First-principles data

PBEsol predicts that Zn$_{2}$Mo$_{3}$O$_{8}$ (space group P6$_{3}$mc) has a cell volume per atom of 10.9 Å^3/atom. When it is measured, the volume is 11.00 Å³/atom (18 K, diffraction). BLYP predicts that cubic BAs (space group F$\bar{4}$3m) has a cell volume per atom of 14.4 Å^3/atom. Experimentally, it has a volume of 13.63 Å³/atom (diffraction). PBEsol gives manganocolumbite (MnNb$_{2}$O$_{6}$) a cell volume per atom of 11.4 Å^3/atom. In the lab, it shows a volume of 11.73 Å³/atom (diffraction). r2SCAN0 gives cervantite (SbO$_{2}$) a cell volume per atom of 12.7 Å^3/atom. Measurements on SbO2 (Pna21) find a volume of 12.90 Å³/atom (diffraction). r2SCAN-L predicts that pyrite-type SiP2 (space group Pa-3) has a cell volume per atom of 15.7 Å^3/atom. In the lab, it shows a volume of 15.28 Å³/atom (diffraction). r2SCAN0 predicts that A15 Nb$_{3}$Al (space group Pm$\bar{3}$n) has a cell volume per atom of 17.4 Å^3/atom. r2SCAN0 predicts that cubic Laves phase GdPt$_{2}$ has a cell volume per atom of 18.6 Å^3/atom. Experiment gives GdPt2 (Fd-3m) a volume of 18.54 Å³/atom (diffraction). OFR2 predicts that alpha-Fe has a cell volume per atom of 10.9 Å^3/atom. As measured, it has a volume of 11.78 Å³/atom (diffraction). B3LYP predicts that RbAuCl$_{4}$ (space group C2/c) has a cell volume per atom of 34.0 Å^3/atom. In the lab, it shows a volume of 29.33 Å³/atom (diffraction). OFR2 gives 211 MAX phase Cr$_{2}$AlC a cell volume per atom of 11.1 Å^3/atom. r2SCAN predicts that ilmenite-type CoTiO$_{3}$ has a cell volume per atom of 10.2 Å^3/atom. As measured, it has a volume of 10.31 Å³/atom (diffraction). HSE06 gives beta-NaFeO2-type LiGaS$_{2}$ a cell volume per atom of 20.1 Å^3/atom. Measurements on it find a volume of 19.90 Å³/atom (diffraction). PBEsol predicts that GdIn3 (space group Pm-3m) has a cell volume per atom of 24.0 Å^3/atom. PBEsol predicts that TlAgSe2 (space group P-31m) has a cell volume per atom of 27.3 Å^3/atom. Measurements on it find a volume of 28.01 Å³/atom (diffraction). revPBE predicts that Pb$_{7}$Bi$_{4}$Se$_{13}$ (space group C2/m) has a cell volume per atom of 31.8 Å^3/atom. As measured, it has a volume of 28.43 Å³/atom (100 K, diffraction). MS2 gives InSb-I a cell volume per atom of 35.0 Å^3/atom. Experimentally, it has a volume of 34.12 Å³/atom (diffraction).